First-principles data

Calculations on triclinic C6H16CoN10O8 (P-1) (+3.6% biaxial strain in the (001) plane) with r²SCAN0 yield a net magnetic moment of 0.07 μB/atom. With BEEF-vdW, we obtain for rhombohedral Ti2FeCoSb2 (R3m) a net magnetic moment of 0.15 μB/atom. With MS-PBEl, we obtain for tetragonal Ru4FeAl3 (P4/mmm) a net magnetic moment of 0.00 μB/atom. With HSE06 hybrid DFT, we obtain for tetragonal TbMnSb2 (P4/nmm) (-1.2% biaxial strain in the (001) plane) a net magnetic moment of 1.63 μB/atom. With PBEsol+SOC, we obtain for tetragonal BeMnS2 (I-42d) (at 4.5 GPa) a net magnetic moment of 0.00 μB/atom. With r2SCAN meta-GGA, we obtain for tetragonal Sr2Rh4NiBi3 (P-4m2) (on the lattice of Sr2Rh4NiSb3) a net magnetic moment of 0.11 μB/atom. With GGA-PBEsol, we obtain for trigonal Co3Ag6Sn2Bi (P3m1) (remark: doubtful) a net magnetic moment of 0.15 μB/atom. With MS-B86bl, we obtain for trigonal LaIrNbO6 (P-31c) a net magnetic moment of 0.11 μB/atom. With TM, we obtain for B35 FeGe a net magnetic moment of 0.71 μB/atom. In the lab, FeGe (B20, P213) shows a saturation moment per atom of 0.5 μB (bulk, field-saturated helimagnet). Calculations on tetragonal USbTe (I4/mmm) with HSE06 hybrid DFT yield a net magnetic moment of 0.92 μB/atom. In the lab, USbTe (P4/nmm) shows a saturation moment per atom of 0.6433 μB (2 K, vibrating-sample magnetometry). With r2SCAN meta-GGA, we obtain for Mn7Al2O6 (C2/m) a net magnetic moment of 1.83 μB/atom. With GGA-PBEsol, we obtain for rhombohedral Zr2Mo2CrC5 (R3m) (+2% uniaxial strain along [0001], other dimensions held) a net magnetic moment of 0.18 μB/atom. With WC, we obtain for MgLa2CrO6 (R-3) (+1.6% biaxial strain in the (0001) plane, other dimensions held) a net magnetic moment of 0.20 μB/atom. With GGA-PBEsol, we obtain for orthorhombic VMnIrRh (Pmmm) (remark: doubtful) a net magnetic moment of 0.41 μB/atom. With GGA-PBEsol, we obtain for trigonal AgCoRhF6 (P312) a net magnetic moment of 0.33 μB/atom. Calculations on hexagonal EuPt (P63/mmc) with r2SCAN meta-GGA yield a net magnetic moment of 3.50 μB/atom.